Simulation summary

formula  space group  system  functional  remark  result  experimental value
Cu1 S12 Tl1 Zn10  P3, trigonal  (11-20) surface plane, against: water  band alignment (HSE06, as a correction to r2SCAN)  -  HSE06 driving force for photocatalytic H₂ evolution at pH 7 -0.15 eV; HSE06 driving force for water oxidation at pH 7 0.87 eV; limiting driving force for water splitting at pH 7 (HSE06) -0.15 eV  -
Be4 Hf1 O7 Pb1  F-43m, cubic  -  r2SCAN meta-GGA  -  total magnetic moment per atom 0.00 Bohr magnetons per atom  -
Co2 In1 Th2  P4/mbm, tetragonal  -  r2SCAN meta-GGA  -  shear modulus μ 33 GPa; E 90 GPa  -
Gd1 Hf1 Li2 Nb20 O32  P1, triclinic  -  r2SCAN meta-GGA  -  enthalpy of formation -2.52 eV atom⁻¹  -
Br32 Ca16 Cs15 I16 V1  Cm, monoclinic  -  r2SCAN0  the magnetic order is undecided  total magnetic moment per atom 0.05 Bohr magnetons per atom  -
AcI3  P-31m  no spin  r2SCAN+rVV10  -  V/N 51.0 A^3/atom  -
2Ha-tantalum diselenide  -  -  r2SCAN+rVV10  -  V/N 22.5 A^3/atom  volume = 21.58 Å³/atom (diffraction)
Cu1 Ge1 Sc1  P-62m, hexagonal  -  HSE06 hybrid DFT  -  enthalpy of formation -0.72 eV atom⁻¹  -
Ba1 Nb1 O6 Sr1 Zr1  P-3, trigonal  -  r2SCAN meta-GGA  -  enthalpy of formation -3.23 eV atom⁻¹  -
chalcopyrite CuGaTe2  I-42d  -  r2SCAN meta-GGA  -  V/N 27.3 A^3/atom  -
Cd1 Li2 Sn1 Te4  Pmn21, orthorhombic  -  HSE06 hybrid DFT  -  calculated Eg (direct) 1.75 eV  -
N8 Re2 Zn5  P-4, tetragonal  -  HSE06 hybrid DFT  -  V/N 13.0 A^3/atom  -
NaSr4GaAs2Te3  P21/c  (203) surface  r2SCAN meta-GGA  -  surface energy 0.32 J m⁻²  -
InSi18As6  C2/m  -  r2SCAN meta-GGA  -  bulk modulus 39 GPa  -
Zn5P2Se2  P-4m2  -  a fit to the RPA's screening (on r2SCAN's bands)  -  inverse screening radius 1.24 Å⁻¹  -
Cu1 Pr1 S2  P21/c, monoclinic  -  HSE06 hybrid DFT  4f levels left out  calculated electronic band gap 2.05 eV  -